First-principles data

According to HSE06 hybrid DFT, Hg<sub>2</sub>TiTe<sub>4</sub> (I-4) has a computed smallest direct band-gap energy E<sub>g</sub>,dir of 1.39 eV.

As measured, ZnV2O6 (C2/m) has a smallest direct gap of 2.6 eV (powder, diffuse reflectance). According to HSE06 hybrid DFT, columbite-type ZnV<sub>2</sub>O<sub>6</sub> has a computed smallest direct band-gap energy E<sub>g</sub>,dir of 3.52 eV.

According to HSE06 hybrid DFT, Sc<sub>2</sub>Ge<sub>3</sub>Br<sub>12</sub> (Pm) has a computed smallest direct band-gap energy E<sub>g</sub>,dir of 3.20 eV and a computed band gap including spin-orbit coupling of 3.16 eV.

When GaAlO3 (alloy, R-3c) is measured, the band gap is 6.45 eV (film, XPS energy-loss onset). According to HSE06 hybrid DFT, monoclinic GaAlO<sub>3</sub> has a computed smallest direct band-gap energy E<sub>g</sub>,dir of 5.22 eV and a density of 4.88 g/cc.